DFT results

Ni₂AuAl (P4/mmm) by HSE12s → computed band gap 0.00 eV
Mo₆As₅P (P-62m) by rev-vdW-DF2 → computed band gap 0.00 eV
InAl₆P₆As (R3m) by PET-MAD-S 1.6 (machine-learned potential) (remark: without LO-TO splitting) → highest optical phonon frequency at Γ 476 cm-1
CsVN2 (Fd-3m) by vdW-DF3-opt2 → volume 18.0 Å3/atom
Ta₃NbVN₅ (P3m1) by MACE-MPA-0 (machine-learned potential) → volume 10.5 Å3/atom
CuAgGa₂Br₈ (C2) by r²SCAN → computed band gap 2.14 eV
hcp Ag, (11-20) biaxial strain, ε∥ = +2%, ε⊥ = 0 by PET-OMat-S (machine-learned potential) (remark: without LO-TO splitting) → highest optical phonon frequency at Γ 133 cm-1
half-Heusler YNiBi (F-43m), at 8 GPa by GGA-PBEsol → lattice constant a 6.233 Å, density ρ 9.781 g cm⁻³, mean NN distance 2.699 Å, shortest center-to-vertex distance in the Ni coordination polyhedron 2.699 Å, maximum first-shell Ni–neighbour separation r_max 2.699 Å, volume change -7.188 % [measured: YNiBi (F-43m) at ambient pressure: a = 6.412 Å (polycrystal)]